formula  symmetry  case  method  remark  result  experiment
CoB (cobalt boride)  Pnma  (001)-oriented surface, 5.8 Å film  RPBE  -  workfunction 4.68 eV  -
CoSbS  P213  (001) surface, 8.8 Å film  HSE06  doubtful: the step to a band edge, which was taken from another method's bands, may not hold here  computed smallest direct gap 1.195 eV  bulk CoSbS (Pbca): band gap = 0.62 eV (single crystal, 10 K, absorption edge in optical conductivity)
Ca2OsH6  Fm-3m  -  GGA-PBEsol  -  mean atomic volume 10.2 Å³/atom  -
Ga2O3  -  (100) film, about 12 Å thick  SCAN  -  ionization energy 7.40 eV  -